r2SCAN meta-GGA gives CaScSeS (space group R3m) an atomic volume of 21 Å³/atom.
DFT (PBEsol) gives InAl2As3 (space group Pmn21) an atomic volume of 25 Å³/atom.
DFT-LDA gives sodium gallate (space group R-3m) (+2% (0001) biaxial strain) an atomic volume of 10 Å³/atom. In the lab, unstrained NaGaO2 (Pna21) shows a volume of 13.12 Å³/atom (diffraction).
HSEsol predicts that LaScPt2Zn (space group I-4m2) (+1.5% biaxial strain in the (001) plane) has an atomic volume of 21 Å³/atom.
HSE06 hybrid DFT predicts that CaZnSn (space group P63mc) has an atomic volume of 24 Å³/atom. As measured, it has a volume of 23.86 Å³/atom (diffraction).
AM05 predicts that NbPtIr4 (space group F-43m) has an atomic volume of 15 Å³/atom.
PET-OMat-S (machine-learned potential) predicts that BaMg2Cu2 (space group Fmmm) has an atomic volume of 24 Å³/atom.
r2SCAN+rVV10 gives Mg2Pd3Zn (space group P4/mmm) an atomic volume of 15 Å³/atom.